Calculated properties

Crystal; Symmetry; Theory; Bulk modulus [GPa]; observed
TaZn2; P63/mmc; r²SCAN; 168; -
GdWO4Br; P-1; r2SCAN+U; 46; -
Ir4 Mg3 Ta1; Im-3m; r²SCAN; 203; -
Cs2CaSe2; Ibam; r2SCAN+rVV10; 19; -
Cs2 S3 Sn1; C2/m; r2SCAN+rVV10; 17; -
Ca1 Sb2; C2/m; r2SCAN+rVV10; 41; Ca1 Sb2 (P21/m): bulk modulus = 34.7 GPa (powder, synchrotron X-ray diffraction in a diamond anvil cell)
Ag24 Ni1 P23 S24; Cm; r²SCAN; 58; -
Al1 Fe1 Ge1; I4mm; r²SCAN; 134; -
B2 N3 Nd3 Ru2; I4/mmm; r²SCAN; 183; -
Al1 Cu3 S4; P-43m; r²SCAN; 89; -
Ba5CaIr4O18; P1; r²SCAN; 56; -
Li18 O36 Pt1 Ta17; P3m1; r²SCAN; 167; -